DFT results

With DFT-PBE, we obtain for trigonal Zr2CN [No. 164] a density of states within about 0.4 eV of the Fermi level of 0.236 states/eV per atom.
Measurements on Fe (Im-3m) find a C12 of 135 GPa (bcc), a C44 of 116 GPa (α, 298 K), an ordered moment of 2.2 μB (for Fe, neutron scattering), a Poisson's ratio of 0.28 (welded), a longitudinal speed of sound of 5.85 km/s (plate (bulk) velocity) and a transverse speed of sound of 3.26 km/s. Calculations on bcc Fe with DFT-PBE yield an elastic constant C12 of 148.5 GPa, an elastic constant C44 of 97.63 GPa, a largest spin moment on one atom of 2.201 μB, a Poisson's ratio (Hill average) of 0.311, a longitudinal speed of sound in a polycrystal of 6.083 km/s and a transverse speed of sound in a polycrystal of 3.185 km/s.
Calculations on trigonal Hf2TiCN2 [No. 164] (using the Hf2ZrCN2 cell parameters) with DFT-PBE yield a density of states within about 0.2 eV of the Fermi level of 0.379 states/eV per atom.
Experiment gives BaO (Fm-3m) at ambient pressure a highest zone-centre phonon of 146 cm⁻¹ (infrared TO mode). Calculations on rock-salt BaO [Fm-3m] (at 1 GPa) with DFT (LDA) (remark: without LO-TO splitting) yield a highest zone-center phonon frequency of 131 cm-1.
Calculations on trigonal Cd3Mg3S5Te [No. 156] (+2.25% shear deformation between [0001] and [1-100]) with DFT-PBE yield a computed band gap of 0.29 eV.
Calculations on a two-dimensional structure of GeSe (biaxial in-plane strain ε = +3%) with DFT-PBE yield an electron affinity of 3.56 eV.
Measurements on AlP (zincblende, F-43m) at ambient pressure find a static permittivity of 9.8. Calculations on AlP [P63mc] (at 10 GPa) with DFT (LDA) yield a static dielectric constant of 10.3.
With DFT-PBE, we obtain for rhombohedral Cd2AlNbS6 [No. 146] (-0.75% equibiaxial strain in (11-20)) (remark: doubtful) a hole mass (harmonic mean over directions) of 0.411 m_e.